Calculated properties

SbO5As (#19)
functional: HSE
aa component of the lattice thermal conductivity tensor at room temperature (phonon Boltzmann equation, DFT-HSE06): 7.14 W/(m K)
b-axis lattice thermal conductivity at room temperature (HSE06, phonon BTE): 2.67 W/(m K)
lattice thermal conductivity along the c axis at room temperature (BTE, HSE06): 3.65 W/(m K)
κ-weighted median phonon MFP (HSE06, BTE, 300 K): 34.5 nm
average lattice thermal conductivity without isotope scattering at room temperature from the Boltzmann transport equation using HSE06: 4.51 W/(m K)
relative contribution of four-phonon processes to the scattering of heat-carrying modes at room temperature, from the Boltzmann transport equation with HSE06: 18.5 %

SnIn2S (#122)
functional: HSE
aa component of the lattice thermal conductivity tensor at room temperature (phonon Boltzmann equation, DFT-HSE06): 3.98 W/(m K)
b-axis lattice thermal conductivity at room temperature (HSE06, phonon BTE): 3.98 W/(m K)
lattice thermal conductivity along the c axis at room temperature (BTE, HSE06): 3.51 W/(m K)
κ-weighted median phonon MFP (HSE06, BTE, 300 K): 76.2 nm
average lattice thermal conductivity without isotope scattering at room temperature from the Boltzmann transport equation using HSE06: 3.85 W/(m K)
relative contribution of four-phonon processes to the scattering of heat-carrying modes at room temperature, from the Boltzmann transport equation with HSE06: 17.0 %

Ga4GeSb2Te (#121)
functional: HSE
aa component of the lattice thermal conductivity tensor at room temperature (phonon Boltzmann equation, DFT-HSE06): 13.48 W/(m K)
b-axis lattice thermal conductivity at room temperature (HSE06, phonon BTE): 13.48 W/(m K)
lattice thermal conductivity along the c axis at room temperature (BTE, HSE06): 12.01 W/(m K)
κ-weighted median phonon MFP (HSE06, BTE, 300 K): 127.1 nm
average lattice thermal conductivity without isotope scattering at room temperature from the Boltzmann transport equation using HSE06: 13.28 W/(m K)
relative contribution of four-phonon processes to the scattering of heat-carrying modes at room temperature, from the Boltzmann transport equation with HSE06: 10.4 %

V3AlO9 (#15)
functional: HSE
aa component of the lattice thermal conductivity tensor at room temperature (phonon Boltzmann equation, DFT-HSE06): 1.98 W/(m K)
b-axis lattice thermal conductivity at room temperature (HSE06, phonon BTE): 1.72 W/(m K)
lattice thermal conductivity along the c axis at room temperature (BTE, HSE06): 1.94 W/(m K)
κ-weighted median phonon MFP (HSE06, BTE, 300 K): 1.9 nm
average lattice thermal conductivity without isotope scattering at room temperature from the Boltzmann transport equation using HSE06: 1.88 W/(m K)
relative contribution of four-phonon processes to the scattering of heat-carrying modes at room temperature, from the Boltzmann transport equation with HSE06: 39.6 %

Mg5SeS4 (I4/mmm)
functional: HSE
aa component of the lattice thermal conductivity tensor at room temperature (phonon Boltzmann equation, DFT-HSE06): 7.88 W/(m K)
b-axis lattice thermal conductivity at room temperature (HSE06, phonon BTE): 7.88 W/(m K)
lattice thermal conductivity along the c axis at room temperature (BTE, HSE06): 5.34 W/(m K)
κ-weighted median phonon MFP (HSE06, BTE, 300 K): 31.6 nm
average lattice thermal conductivity without isotope scattering at room temperature from the Boltzmann transport equation using HSE06: 7.17 W/(m K)
relative contribution of four-phonon processes to the scattering of heat-carrying modes at room temperature, from the Boltzmann transport equation with HSE06: 13.6 %

FeO (#15)
functional: HSE
remark: without scattering by spins
aa component of the lattice thermal conductivity tensor at room temperature (phonon Boltzmann equation, DFT-HSE06): 8.09 W/(m K)
b-axis lattice thermal conductivity at room temperature (HSE06, phonon BTE): 8.96 W/(m K)
lattice thermal conductivity along the c axis at room temperature (BTE, HSE06): 6.37 W/(m K)
average lattice thermal conductivity without isotope scattering at room temperature from the Boltzmann transport equation using HSE06: 8.17 W/(m K)
lattice contribution to the thermal conductivity at room temperature, maximum over all directions (Boltzmann transport, HSE06): 9.40 W/(m K)
observed: FeO (Fm-3m): thermal conductivity = 2.3 W/(m K) (polycrystal, 298 K, laser flash)

GaBa3N3 (#176)
functional: HSE
aa component of the lattice thermal conductivity tensor at room temperature (phonon Boltzmann equation, DFT-HSE06): 1.73 W/(m K)
b-axis lattice thermal conductivity at room temperature (HSE06, phonon BTE): 1.73 W/(m K)
lattice thermal conductivity along the c axis at room temperature (BTE, HSE06): 3.18 W/(m K)
κ-weighted median phonon MFP (HSE06, BTE, 300 K): 21.1 nm
average lattice thermal conductivity without isotope scattering at room temperature from the Boltzmann transport equation using HSE06: 2.22 W/(m K)
relative contribution of four-phonon processes to the scattering of heat-carrying modes at room temperature, from the Boltzmann transport equation with HSE06: 10.5 %

zinc-blende CdS (F-43m)
functional: HSE
aa component of the lattice thermal conductivity tensor at room temperature (phonon Boltzmann equation, DFT-HSE06): 18.84 W/(m K)
b-axis lattice thermal conductivity at room temperature (HSE06, phonon BTE): 18.84 W/(m K)
lattice thermal conductivity along the c axis at room temperature (BTE, HSE06): 18.84 W/(m K)
κ-weighted median phonon MFP (HSE06, BTE, 300 K): 231.2 nm
average lattice thermal conductivity without isotope scattering at room temperature from the Boltzmann transport equation using HSE06: 19.88 W/(m K)
four-phonon contribution to the total scattering rate of heat-carrying phonons at room temperature (HSE06): 29.4 %
observed: CdS (greenockite, P63mc): thermal conductivity = 14 W/(m K) (in the basal plane); CdS (wurtzite, P63mc): thermal conductivity = 0.2 W/(cm K) (along c)

CdMg3O4 (#31)
functional: HSE
aa component of the lattice thermal conductivity tensor at room temperature (phonon Boltzmann equation, DFT-HSE06): 21.89 W/(m K)
b-axis lattice thermal conductivity at room temperature (HSE06, phonon BTE): 20.47 W/(m K)
lattice thermal conductivity along the c axis at room temperature (BTE, HSE06): 25.71 W/(m K)
κ-weighted median phonon MFP (HSE06, BTE, 300 K): 245.6 nm
average lattice thermal conductivity without isotope scattering at room temperature from the Boltzmann transport equation using HSE06: 23.59 W/(m K)
relative contribution of four-phonon processes to the scattering of heat-carrying modes at room temperature, from the Boltzmann transport equation with HSE06: 5.1 %

Mn2O4B (#14)
functional: HSE
remark: without scattering by spins
aa component of the lattice thermal conductivity tensor at room temperature (phonon Boltzmann equation, DFT-HSE06): 3.86 W/(m K)
b-axis lattice thermal conductivity at room temperature (HSE06, phonon BTE): 3.44 W/(m K)
lattice thermal conductivity along the c axis at room temperature (BTE, HSE06): 4.08 W/(m K)
average lattice thermal conductivity without isotope scattering at room temperature from the Boltzmann transport equation using HSE06: 3.83 W/(m K)
lattice contribution to the thermal conductivity at room temperature, maximum over all directions (Boltzmann transport, HSE06): 4.08 W/(m K)

NbCuO3 (#12)
functional: HSE
aa component of the lattice thermal conductivity tensor at room temperature (phonon Boltzmann equation, DFT-HSE06): 2.76 W/(m K)
b-axis lattice thermal conductivity at room temperature (HSE06, phonon BTE): 2.04 W/(m K)
lattice thermal conductivity along the c axis at room temperature (BTE, HSE06): 3.08 W/(m K)
κ-weighted median phonon MFP (HSE06, BTE, 300 K): 26.3 nm
average lattice thermal conductivity without isotope scattering at room temperature from the Boltzmann transport equation using HSE06: 2.66 W/(m K)
relative contribution of four-phonon processes to the scattering of heat-carrying modes at room temperature, from the Boltzmann transport equation with HSE06: 14.9 %

Cd4OS3 (#215)
functional: HSE
aa component of the lattice thermal conductivity tensor at room temperature (phonon Boltzmann equation, DFT-HSE06): 8.02 W/(m K)
b-axis lattice thermal conductivity at room temperature (HSE06, phonon BTE): 8.02 W/(m K)
lattice thermal conductivity along the c axis at room temperature (BTE, HSE06): 8.02 W/(m K)
κ-weighted median phonon MFP (HSE06, BTE, 300 K): 96.9 nm
average lattice thermal conductivity without isotope scattering at room temperature from the Boltzmann transport equation using HSE06: 8.27 W/(m K)
relative contribution of four-phonon processes to the scattering of heat-carrying modes at room temperature, from the Boltzmann transport equation with HSE06: 24.3 %

Ag2ZnSnS4 (I-4)
functional: HSE
aa component of the lattice thermal conductivity tensor at room temperature (phonon Boltzmann equation, DFT-HSE06): 1.46 W/(m K)
b-axis lattice thermal conductivity at room temperature (HSE06, phonon BTE): 1.46 W/(m K)
lattice thermal conductivity along the c axis at room temperature (BTE, HSE06): 1.37 W/(m K)
κ-weighted median phonon MFP (HSE06, BTE, 300 K): 49.5 nm
average lattice thermal conductivity without isotope scattering at room temperature from the Boltzmann transport equation using HSE06: 1.43 W/(m K)
relative contribution of four-phonon processes to the scattering of heat-carrying modes at room temperature, from the Boltzmann transport equation with HSE06: 30.3 %

MgHg4Te5 (I-4m2)
functional: HSE
remark: k-mesh untested
aa component of the lattice thermal conductivity tensor at room temperature (phonon Boltzmann equation, DFT-HSE06): 1.13 W/(m K)
b-axis lattice thermal conductivity at room temperature (HSE06, phonon BTE): 1.13 W/(m K)
lattice thermal conductivity along the c axis at room temperature (BTE, HSE06): 0.88 W/(m K)
average lattice thermal conductivity without isotope scattering at room temperature from the Boltzmann transport equation using HSE06: 1.05 W/(m K)
lattice contribution to the thermal conductivity at room temperature, maximum over all directions (Boltzmann transport, HSE06): 1.13 W/(m K)

CuI2O6 (#4)
functional: HSE
remark: without scattering by spins
aa component of the lattice thermal conductivity tensor at room temperature (phonon Boltzmann equation, DFT-HSE06): 1.44 W/(m K)
b-axis lattice thermal conductivity at room temperature (HSE06, phonon BTE): 0.95 W/(m K)
lattice thermal conductivity along the c axis at room temperature (BTE, HSE06): 1.38 W/(m K)
average lattice thermal conductivity without isotope scattering at room temperature from the Boltzmann transport equation using HSE06: 1.28 W/(m K)
lattice contribution to the thermal conductivity at room temperature, maximum over all directions (Boltzmann transport, HSE06): 1.78 W/(m K)

Cd3ZnS4 (P-43m)
functional: HSE
aa component of the lattice thermal conductivity tensor at room temperature (phonon Boltzmann equation, DFT-HSE06): 13.22 W/(m K)
b-axis lattice thermal conductivity at room temperature (HSE06, phonon BTE): 13.22 W/(m K)
lattice thermal conductivity along the c axis at room temperature (BTE, HSE06): 13.22 W/(m K)
κ-weighted median phonon MFP (HSE06, BTE, 300 K): 192.7 nm
average lattice thermal conductivity without isotope scattering at room temperature from the Boltzmann transport equation using HSE06: 13.89 W/(m K)
relative contribution of four-phonon processes to the scattering of heat-carrying modes at room temperature, from the Boltzmann transport equation with HSE06: 24.0 %

AlFeCa2PO3 (#129)
functional: HSE
remark: without scattering by spins
aa component of the lattice thermal conductivity tensor at room temperature (phonon Boltzmann equation, DFT-HSE06): 8.24 W/(m K)
b-axis lattice thermal conductivity at room temperature (HSE06, phonon BTE): 8.24 W/(m K)
lattice thermal conductivity along the c axis at room temperature (BTE, HSE06): 4.00 W/(m K)
average lattice thermal conductivity without isotope scattering at room temperature from the Boltzmann transport equation using HSE06: 6.86 W/(m K)
lattice contribution to the thermal conductivity at room temperature, maximum over all directions (Boltzmann transport, HSE06): 8.24 W/(m K)

scheelite-type LaAsO4
functional: HSE
aa component of the lattice thermal conductivity tensor at room temperature (phonon Boltzmann equation, DFT-HSE06): 6.48 W/(m K)
b-axis lattice thermal conductivity at room temperature (HSE06, phonon BTE): 6.48 W/(m K)
lattice thermal conductivity along the c axis at room temperature (BTE, HSE06): 4.53 W/(m K)
κ-weighted median phonon MFP (HSE06, BTE, 300 K): 24.7 nm
average lattice thermal conductivity without isotope scattering at room temperature from the Boltzmann transport equation using HSE06: 5.83 W/(m K)
relative contribution of four-phonon processes to the scattering of heat-carrying modes at room temperature, from the Boltzmann transport equation with HSE06: 3.6 %

NbFeCa2O6 (#14)
functional: HSE
remark: without scattering by spins
aa component of the lattice thermal conductivity tensor at room temperature (phonon Boltzmann equation, DFT-HSE06): 4.78 W/(m K)
b-axis lattice thermal conductivity at room temperature (HSE06, phonon BTE): 4.28 W/(m K)
lattice thermal conductivity along the c axis at room temperature (BTE, HSE06): 4.72 W/(m K)
average lattice thermal conductivity without isotope scattering at room temperature from the Boltzmann transport equation using HSE06: 4.62 W/(m K)
lattice contribution to the thermal conductivity at room temperature, maximum over all directions (Boltzmann transport, HSE06): 4.82 W/(m K)

Ca2Sb2O7 (#74)
functional: HSE
aa component of the lattice thermal conductivity tensor at room temperature (phonon Boltzmann equation, DFT-HSE06): 2.75 W/(m K)
b-axis lattice thermal conductivity at room temperature (HSE06, phonon BTE): 3.28 W/(m K)
lattice thermal conductivity along the c axis at room temperature (BTE, HSE06): 2.41 W/(m K)
κ-weighted median phonon MFP (HSE06, BTE, 300 K): 12.7 nm
average lattice thermal conductivity without isotope scattering at room temperature from the Boltzmann transport equation using HSE06: 2.82 W/(m K)
relative contribution of four-phonon processes to the scattering of heat-carrying modes at room temperature, from the Boltzmann transport equation with HSE06: 24.0 %

BiNd3O6 (#148)
functional: HSE
aa component of the lattice thermal conductivity tensor at room temperature (phonon Boltzmann equation, DFT-HSE06): 2.35 W/(m K)
b-axis lattice thermal conductivity at room temperature (HSE06, phonon BTE): 2.35 W/(m K)
lattice thermal conductivity along the c axis at room temperature (BTE, HSE06): 2.07 W/(m K)
κ-weighted median phonon MFP (HSE06, BTE, 300 K): 17.3 nm
average lattice thermal conductivity without isotope scattering at room temperature from the Boltzmann transport equation using HSE06: 2.26 W/(m K)
relative contribution of four-phonon processes to the scattering of heat-carrying modes at room temperature, from the Boltzmann transport equation with HSE06: 20.3 %

GaNd3O6 (#36)
functional: HSE
aa component of the lattice thermal conductivity tensor at room temperature (phonon Boltzmann equation, DFT-HSE06): 3.74 W/(m K)
b-axis lattice thermal conductivity at room temperature (HSE06, phonon BTE): 3.05 W/(m K)
lattice thermal conductivity along the c axis at room temperature (BTE, HSE06): 5.04 W/(m K)
κ-weighted median phonon MFP (HSE06, BTE, 300 K): 51.5 nm
average lattice thermal conductivity without isotope scattering at room temperature from the Boltzmann transport equation using HSE06: 3.96 W/(m K)
relative contribution of four-phonon processes to the scattering of heat-carrying modes at room temperature, from the Boltzmann transport equation with HSE06: 5.7 %

In2Zn3Te6 (#146)
functional: HSE
aa component of the lattice thermal conductivity tensor at room temperature (phonon Boltzmann equation, DFT-HSE06): 2.90 W/(m K)
b-axis lattice thermal conductivity at room temperature (HSE06, phonon BTE): 2.90 W/(m K)
lattice thermal conductivity along the c axis at room temperature (BTE, HSE06): 3.15 W/(m K)
κ-weighted median phonon MFP (HSE06, BTE, 300 K): 96.8 nm
average lattice thermal conductivity without isotope scattering at room temperature from the Boltzmann transport equation using HSE06: 3.01 W/(m K)
relative contribution of four-phonon processes to the scattering of heat-carrying modes at room temperature, from the Boltzmann transport equation with HSE06: 9.0 %

baddeleyite-type ScOF
functional: HSE
aa component of the lattice thermal conductivity tensor at room temperature (phonon Boltzmann equation, DFT-HSE06): 5.82 W/(m K)
b-axis lattice thermal conductivity at room temperature (HSE06, phonon BTE): 7.30 W/(m K)
lattice thermal conductivity along the c axis at room temperature (BTE, HSE06): 8.63 W/(m K)
κ-weighted median phonon MFP (HSE06, BTE, 300 K): 8.8 nm
average lattice thermal conductivity without isotope scattering at room temperature from the Boltzmann transport equation using HSE06: 7.31 W/(m K)
relative contribution of four-phonon processes to the scattering of heat-carrying modes at room temperature, from the Boltzmann transport equation with HSE06: 7.6 %